Calculated properties

At the r2SCAN level, monoclinic Sr6S5 (space group C2/m, #12) shows a ⟨d⟩ from the Sr site to its 5 NNs of 3.022 Å.
According to MN15-L, K2HgSiS2Se2 (space group C2) has a calculated Eg^dir of 2.088 eV.
At the HSE06 level, orthorhombic Ga4InAs4P (space group Imm2, #44) shows a calculated VBM–CBM gap of 1.27 eV.
At the r2SCAN level, orthorhombic Zn4MgSe4Te (space group Imm2, #44) shows a volumetric mass density of 4.921 g cm⁻³, a ⟨dNN⟩ of 2.495 Å, an a of 4.101 Å, a b lattice parameter of 4.119 Å, a lattice constant c of 29.14 Å and a ⟨d⟩ from the Mg site to its 4 NNs of 2.651 Å.
According to HISS, trigonal Au9Pd2Li (space group P-3m1, #164) has a calculated VBM–CBM gap of 0.00 eV.
According to PET-MAD-S 1.6 (machine-learned potential), trigonal Na3IF2 (space group P-3m1, #164) (remark: without LO-TO splitting) has a highest optical phonon frequency at Γ of 277 1/cm.
At the BLYP level, tetragonal Sr2Ca2SbBiO (space group I4mm, #107) (uniaxially strained by -2% along [001]) shows a V/N of 29.5 Å³/atom.
At the PBE0-1/3 level, monoclinic Ta2LuLaO8 (space group C2, #5) shows a V/N of 12.7 Å³/atom.
According to r²SCAN+D3(BJ)-ATM, cinnabar-type HgSe (space group P3221) has a calculated Eg^dir of 1.214 eV. Experiment gives HgSe (F-43m) a band gap of 0.0 eV (zero-gap material).
At the PBEsol level, tetragonal ordered ZnSe0.125Te0.875 (space group P-4m2, #115) (remark: doubtful) shows a directionally averaged lattice thermal conductivity κL at room temperature of 12.48 W m⁻¹ K⁻¹, a κ_lat ⊥ c at room temperature of 12.43 W m⁻¹ K⁻¹, a κL along the c axis at room temperature of 12.56 W m⁻¹ K⁻¹ and an isotropic average of the lattice thermal conductivity tensor at room temperature in the absence of isotopic disorder of 12.82 W m⁻¹ K⁻¹.
According to PBEsol, ceria (CeO2) (uniaxially strained by +0.8% along [110]) (remark: without LO-TO splitting) has a highest optical phonon frequency at Γ of 436 1/cm. In experiments on unstrained CeO2 (fluorite, Fm-3m), the highest zone-centre phonon is 465 cm⁻¹.
At the r2SCAN level, rhombohedral CuLiBaSi (space group R3m, #160) shows an enthalpy of formation of -0.32 eV per atom.
According to LDA, MgCd3SeTe3 (space group P3m1) has a hole effective mass (harmonic mean over directions) of 0.227 mₑ.
At the r²SCAN+rVV10 level, orthorhombic Sc3YAs3S (space group Amm2, #38) shows a density of states within about 0.4 eV of the Fermi energy of 0.246 states/eV per atom.
According to r2SCAN, BaZrO3 (space group Cmmm) has a volumetric mass density of 6.018 g cm⁻³, a ⟨dNN⟩ of 2.211 Å, an a of 5.937 Å, a b lattice parameter of 12.43 Å, a lattice constant c of 4.135 Å and a ⟨d⟩ from the O site to its 2 NNs of 2.107 Å. As measured, BaZrO3 (cubic perovskite, Pm-3m) has a density of 6.23 g/cm³ (theoretical density).
According to r2SCAN, orthorhombic Rb4HCl3 (space group Cmmm, #65) has an εs of 6.0.
At the LDA level, orthorhombic AgYTe2 (space group P2_12_12_1, #19) shows a hole effective mass (harmonic mean over directions) of 0.411 mₑ.
At the AFQMC level, monoclinic B2Al2PAs3 (space group Cm, #8) shows an E_coh of 4.153 eV per atom.
At the HSE06 level, tetragonal ZnCdCu2O4 (space group I-42m, #121) shows a calculated VBM–CBM gap of 0.00 eV.
According to HSE06, cubic AlZnMg (space group F-43m, #216) has a density of states within about 0.2 eV of the Fermi energy of 0.304 states/eV per atom, an average Fermi velocity of 11.49 10⁵ m/s, a Hill-averaged shear modulus GH of 32.47 GPa, a Young's modulus E in the Hill approximation of 81.53 GPa, an elastic modulus C11 of 92.43 GPa and an elastic modulus C12 of 37.11 GPa.
At the PBEsol level, monoclinic GaInSTe (space group Pm, #6) ((001) plane strained biaxially by +2%) shows a calculated VBM–CBM gap of 0.94 eV.
According to r2SCAN, orthorhombic Ca4TeSeF4 (space group Cmmm, #65) ((001) plane strained biaxially by +2%) has a calculated VBM–CBM gap of 2.55 eV.
At the PET-MAD-S 1.6 (machine-learned potential) level, tetragonal Ca3Sr2K (space group P4/mmm, #123) (remark: without LO-TO splitting) shows a highest optical phonon frequency at Γ of 137 1/cm.
At the WC level, BaRh2Ge2 (space group I4/mmm) (on the lattice of BaAg2Ge2) shows a density of states within about 0.2 eV of the Fermi energy of 0.832 states/eV per atom.
According to r²SCAN+SOC, trigonal CrAu2O2 (space group P-3m1, #164) (remark: doubtful: the k-mesh, or the interpolation on it, may be too coarse) has a magnetization M of 0.54 Bohr magnetons per atom.
At the HISS+SOC level, Na2Ca2SbBi (space group P4mm) shows an electron effective mass m* of 0.42 mₑ.
According to r2SCAN, tetragonal Cd2Pt2Ba (space group I4/mmm, #139) (under 3 GPa pressure) has a lowest optical phonon frequency at Γ (imaginary shown as negative) of 69.80 1/cm.
At the PBEsol level, Co2Cd2Ge (space group P-3m1) shows a compression modulus of 123 GPa.
At the PET-OMAD-S (machine-learned potential) level, SrCaPt3Zn (space group R3m) (at 20 GPa) (remark: without LO-TO splitting) shows a highest optical phonon frequency at Γ of 315 1/cm.
At the OFR2 level, cubic CuRhScSi (space group F-43m, #216) shows a density of states within about 0.2 eV of the Fermi energy of 0.512 states/eV per atom and an average Fermi velocity of 4.439 10⁵ m/s.
According to HISS, cubic GaOs (space group Pm-3m, #221) has a density of states within about 0.2 eV of the Fermi energy of 0.592 states/eV per atom and an average Fermi velocity of 7.391 10⁵ m/s.
At the LDA level, tetragonal HgCuAgGeSe4 (space group I-4, #82) shows a V/N of 24.2 Å³/atom.